AcBO₃ (Pnma, no. 62)
functional: r2SCAN
D_calc: 7.01 g cm⁻³
E_hull (compound itself excluded from the hull): -145 meV atom⁻¹
cohesive energy of the solid: 7.01 eV/atom

Li2SiF6 (P312)
functional: an optimally tuned hybrid
calculated electronic band gap: 14.94 eV

Cs2Co2O5 (R3m)
functional: r2SCAN+U
calculated electronic band gap: 1.72 eV

finnemanite (Pb₅As₃O₉Cl)
functional: r2SCAN+rVV10
volume: 17.9 Å3/atom
experiment: volume = 18.08 Å³/atom (diffraction)

CaCO₃ (P2₁3, no. 198)
functional: PBE
volume: 12.9 Å3/atom
experiment: CaCO3 (R-3c): volume = 12.27 Å³/atom (diffraction)

Zn₂TcO₄ (Imm2, no. 44)
functional: r2SCAN
volume: 10.9 Å3/atom

Co₉NiH₂ (P4/m, no. 83), double counting: fixed, kelvin: 600
functional: PBEsol+DMFT at 600 K with a fixed double counting, paramagnetic
paramagnetic DMFT band gap: 0.0 eV
DMFT mass enhancement: 2.2
DMFT Sommerfeld coefficient C_el/T per formula unit: 147.1 mJ/(mol K²)
largest long-lived local moment along one axis in paramagnetic DMFT: 0.8 μB
max. local √⟨m_z²⟩ (DMFT): 1.62 μB

ZnFe₂O₄ (P4₁22, no. 91)
functional: r2SCAN+U
volume: 10.6 Å3/atom
experiment: ZnFe2O4 (Fd-3m): volume = 10.74 Å³/atom (diffraction)

Cs2PbO3 (Cmcm)
functional: G0W0 from r2SCAN, before the exciton
calculated E_g (G0W0, no excitonic correction): 3.43 eV

Sr₂CoGaO₅ (Pnma, no. 62)
functional: r2SCAN+U
heat of formation: -2.39 eV/atom

anti-La2O3-type Mg₃N₂
functional: r2SCAN+rVV10
magnetic moment: 0.00 μ_B/atom

Zn₂Si₂BN₅ (P2₁, no. 4)
functional: r2SCAN
D_calc: 4.80 g cm⁻³
E_hull (compound itself excluded from the hull): 152 meV atom⁻¹
cohesive energy of the solid: 5.14 eV/atom

TiMn₂Pt₄Ga (Cmmm, no. 65)
functional: PBE
largest local moment: 3.51 μB
μ_0M: 0.00 T
magnitude of the spin polarization at the Fermi level: 0.0 %
energy of the lowest non-ferromagnetic order relative to the ferromagnetic state: -81 meV per magnetic atom

NaMnB₂O₅ (C2/c, no. 15)
functional: r2SCAN
calculated electronic band gap: 1.84 eV

Mn₂CoP₂ (P4̄m2, no. 115)
functional: r2SCAN
magnetic moment: 0.00 μ_B/atom

Re₂TcRh₂ (R3m, no. 160)
functional: r2SCAN
heat of formation: -0.11 eV/atom

MnMo₂O₆ (Pnnm, no. 58)
functional: r2SCAN+U
calculated minimum direct band gap: 0.38 eV

Y₃Np₂Au₂In₄ (Pbam, no. 55)
functional: PBEsol
calculated electronic band gap: 0.00 eV

HgPd₂Se₃ (P3̄m1, no. 164)
functional: r2SCAN
heat of formation: -0.37 eV/atom

Cs3YF6 (Fm-3m)
functional: PBE
calculated minimum direct band gap: 5.92 eV

Li2MnBeP2 (P4/nmm)
functional: r2SCAN+rVV10
calculated electronic band gap: 0.70 eV

Mg₃B₄O₉ (C2/c, no. 15)
functional: PBE0
calculated minimum direct band gap: 7.77 eV
D_calc: 2.75 g cm⁻³
E_hull (compound itself excluded from the hull): 55 meV atom⁻¹

ordered LiI₀.₅Br₀.₅ (R3̄m, no. 166)
functional: HSE06
calculated minimum direct band gap: 4.67 eV

MnFe₄F₁₅ (C2/c, no. 15)
functional: r2SCAN+U
calculated electronic band gap: 1.65 eV